Zr8C3N2 (C2/m)
functional: HSE06 hybrid DFT
calculated band gap: 0.0 eV

Cd3HgS4Se2Zn2 (#1)
functional: HSE06 hybrid DFT
calculated band gap: 1.7 eV

FNTh (10-10) surface (#166), 3.4 Å film
functional: r2SCAN+SOC
calculated band gap: 1.4 eV
experiment: bulk FNTh (R-3m): band gap 3.0 eV (approximate experimental value)

Fe4MnNi5 (101) surface (#83), 8.9 Å film
functional: r2SCAN meta-GGA
calculated band gap: 0.0 eV

Ag4CaSb (#216)
functional: HSE06 hybrid DFT
calculated band gap: 0.0 eV

Cl4F2Rb2V (110) surface (#12), 16.8 Å film
functional: HSE06 hybrid DFT
calculated band gap: 3.1 eV

CoInNiSb (100) surface (#4), 4.9 Å film
functional: DFT (PBEsol)
calculated band gap: 0.0 eV

S4Te2Ti2V (#12)
functional: r2SCAN+D3(BJ)
calculated band gap: 0.0 eV

AuPt5 (110) surface (#123), 5.9 Å film
functional: HISS
calculated band gap: 0.0 eV

CuKMgSe2 (#13)
functional: DFT (PBEsol)
calculated band gap: 2.1 eV

In6MgNiSr2 (10-10) surface (#164), 12.0 Å film
functional: r2SCAN meta-GGA
calculated band gap: 0.0 eV

PSeTi, slab model of the (001) surface, about 12 Å thick (on the ordered crystal's own axes)
functional: DFT-LDA
calculated band gap: 0.0 eV